TmYAg2 [Fm-3m], +1.5% biaxial strain in the (111) plane / PBE / cell parameter a 7.344 Å / density 7.946 g cm⁻³ / mean distance to the closest neighbouring atom 3.127 Å / d_min(Y–first shell) 3.126 Å / longest Y bond length in the first coordination shell 3.198 Å / ε_⊥ (normal to the (111) plane) -0.993 %
strontium magnesium fluoride [Cmc21], biaxially strained by +1% in the (001) plane / PBE / cell parameter a 4.013 Å / unit-cell edge length b 14.89 Å / c 5.643 Å / density 3.703 g cm⁻³ / mean distance to the closest neighbouring atom 2.078 Å / d_min(Sr–first shell) 2.489 Å; vs experiment: unstrained SrMgF4 (Cmcm): density 3.9 g/cm³ (X-ray density, X-ray powder diffraction)
CuAl3 [Cmmm] / PBE / cell parameter a 5.492 Å / unit-cell edge length b 7.824 Å / c 2.828 Å / density 3.950 g cm⁻³ / mean distance to the closest neighbouring atom 2.746 Å / shortest distance between copper and a neighbouring atom 2.746 Å
K3CuO2 [Pn-3m], under 4 GPa / r2SCAN / cell parameter a 5.933 Å / density 3.385 g cm⁻³ / mean distance to the closest neighbouring atom 2.569 Å / mean distance between the copper site and the 4 closest atoms 2.569 Å
LiScAs2O7 [C2] / PBE / cell parameter a 6.890 Å / unit-cell edge length b 8.676 Å / c 4.925 Å / density 3.650 g cm⁻³ / mean distance to the closest neighbouring atom 1.775 Å / lattice parameter β (conventional cell) 104.2 degrees; vs experiment: a = 6.79, b = 8.532, c = 4.845 Å (single crystal, 293 K, single-crystal X-ray diffraction, on the paper's own axes)
In2GaP3 [I-4m2] / PBEsol / cell parameter a 4.046 Å / c 17.26 Å / density 4.612 g cm⁻³ / mean distance to the closest neighbouring atom 2.460 Å / d_min(Ga–first shell) 2.396 Å / longest Ga bond length in the first coordination shell 2.396 Å
In5GaAs6 [Cm] / PBE / cell parameter a 7.476 Å / unit-cell edge length b 12.95 Å / c 7.478 Å / density 5.318 g cm⁻³ / mean distance to the closest neighbouring atom 2.599 Å / lattice parameter β (conventional cell) 109.4 degrees
Mo2Rh [Fm-3m], at 3 GPa / LDA / cell parameter a 5.862 Å / density 9.719 g cm⁻³ / mean distance to the closest neighbouring atom 2.538 Å / mean distance between the rhodium site and the 8 closest atoms 2.538 Å